At the r2SCAN meta-GGA level, Hg$_{2}$Mg$_{5}$S$_{7}$ in I$\bar{4}$m2 shows a mean atomic volume of 23.6 Å3/atom.
At the HSE06 hybrid DFT level, V$_{2}$GaSi in P6$_{3}$/mmc shows a mean atomic volume of 14.8 Å3/atom.
According to DFT (PBEsol), Fe$_{6}$IrGa in R$\bar{3}$m has a mean atomic volume of 11.8 Å3/atom.
According to r2SCAN+D3(BJ), Nb$_{2}$ZrSeTe$_{5}$ in P3m1 (-2.4% (0001) biaxial strain) has a mean atomic volume of 26.1 Å3/atom.
According to MACE-MPA-0+D3(BJ) (machine-learned potential), LiAg2Cl3 in Cmcm has a mean atomic volume of 19.7 Å3/atom.
According to DFT (PBEsol), RuLaNa2O6 in Fm-3m has a mean atomic volume of 14.7 Å3/atom.
At the AM05 level, LaGaSn in P6/mmm shows a mean atomic volume of 25.9 Å3/atom.
According to EAM (force field), Fe$_{2}$Mo in P6$_{3}$/mmc has a mean atomic volume of 13.1 Å3/atom.
According to MS-B86bl, Sc$_{3}$PtCu$_{2}$Al$_{3}$ in P$\bar{6}$2m has a mean atomic volume of 17.2 Å3/atom.
In experiments on CO2 (Pa-3) at ambient pressure, the volume is 14.82 Å³/atom (150 K, diffraction). At the HSE06+D3 level, CO$_{2}$ in P4$_{2}$/mnm (pressure: 4 GPa) shows a mean atomic volume of 11.8 Å3/atom.
At the DFT (PBEsol) level, Nb5W4Ta in P4/mmm shows a mean atomic volume of 16.7 Å3/atom.
According to vdW-DF-C09, Hg$_{2}$Cd$_{2}$S$_{3}$Te in Cm has a mean atomic volume of 27.5 Å3/atom.